## HfSe2 in P21/c, (001) surface, 6.6 Å film
r²SCAN results
specific surface energy: 0.35 J/m2

## VO2(B) in C2/m, (100) surface, 5.7 Å film
GGA-PBE results
mean nearest-neighbour distance: 1.774 Å
extent of the slab's atomic coordinates along the surface normal: 4.015 Å
shortest interatomic distance: 1.717 Å

## CaCuP in P63/mmc, #194, (11-20) face, 6.1 Å film
SCAN results
remark: doubtful: it includes the strain energy of another functional's geometry
specific surface energy: 1.27 J/m2

## GaAlSb2 in Cm, #8
PET-MAD-S 1.6 (machine-learned potential) results
atomic volume: 24.2 Å³/atom

## rutile GeO2 in P42/mnm
PET-OMat-S (machine-learned potential) results
atomic volume: 9.8 Å³/atom
experiment: volume 9.26 Å³/atom (diffraction)

## WMoS2Se2 in Pm
SevenNet-l3i5+D3(BJ) (machine-learned potential) results
modulus of rigidity (Hill average): 23.54 GPa
polycrystalline Young's modulus (Hill): 61.90 GPa

## IrCuAl2, (110)-oriented slab, about 8 Å thick, with Ti for the outermost Al
GGA-PBEsol results
net spin moment: 0.03 μ_B/atom

## MnVAlB2 in C2/m, #12
MACE-MPA-0 (machine-learned potential) results
transverse acoustic velocity v_T in polycrystalline form: 5.085 km/s
Θ_D (elastic): 789.7 K

## GeSi5N8 in Pm, neutral N vacancy (site 8 of 8), 28-atom cell
GGA-PBE results
average displacement of first-nearest-neighbor atoms away from the defect site: -0.080 Å
maximum host-atom displacement Δr_max: 0.146 Å

## AlNbO4 in Pbcn, #60, (010) face, 11.3 Å film
r²SCAN+rVV10 results
E_vac − E_CBM: 3.95 eV

## Cd5HgS5Se in P31m, #157, neutral hydrogen interstitial defect, 36-atom cell
r²SCAN results
maximum host-atom displacement Δr_max: 0.506 Å

## Rb2Se3 in Cmc21, #36, (110) face, 18.7 Å film
GGA-PBE results
IP: 3.92 eV

## CsBSe3 in P21/c, #14, (001) face, 12.2 Å film
GGA-PBE results
calculated VBM–CBM gap: 1.56 eV

## Ba2ZrTiO6 in P4/mmm, #123
SevenNet-0 (machine-learned potential) results
atomic volume: 14.3 Å³/atom

## CsGaS2-mC16 in C2/c, (001) surface, 5.5 Å film
GGA-PBE results
mean nearest-neighbour distance: 2.557 Å
extent of the slab's atomic coordinates along the surface normal: 3.660 Å
shortest interatomic distance: 2.138 Å

## Rb2SnF6 in P-3m1
HSE06@PBE results
calculated max. energy gap near E_F: 7.862 eV
calculated energy gap between occupied and unoccupied states: 7.862 eV

## PdNi in C2/m, (100) surface, 8.7 Å film
EAM (force field) results
specific surface energy: 1.55 J/m2

## t-Se
r²SCAN+rVV10 results
calculated max. energy gap near E_F: 1.110 eV
calculated energy gap between occupied and unoccupied states: 1.110 eV
experiment: band gap 1.8 eV (298 K)

## BaSrHf2O6 in I-42m, (100) surface, 11.7 Å film
vdW-DF-C09 results
calculated lowest direct bandgap: 3.714 eV

## GaAlB4N6 in Cm, #8, neutral vacant nitrogen site (site 6 of 6), 36-atom cell
r²SCAN+D3(BJ)-ATM results
net μ_spin per cell: 1 μ_B
highest spin moment of any atom: 0.094 μ_B

## YSc2AlN4 in Pmm2, #25
DFT-LDA results
remark: doubtful: the gap is so narrow that the bands may be inverted
direction-averaged hole mass m_h (harmonic mean): 0.271 m_0

## Cu2SeSO8 in Amm2, #38
GGA-PBE results
electron effective mass: 0.91 m_0

## dhcp Al in P63/mmc
PBE+D3(BJ) results
atomic volume: 15.8 Å³/atom
experiment: Al (Fm-3m): volume 16.60 Å³/atom (diffraction)

## Sr2CuO3 in Immm, #71, (001) face, 18.8 Å film
PBEsol+D3(BJ) results
remark: doubtful: it includes the strain energy of another functional's geometry
specific surface energy: 1.07 J/m2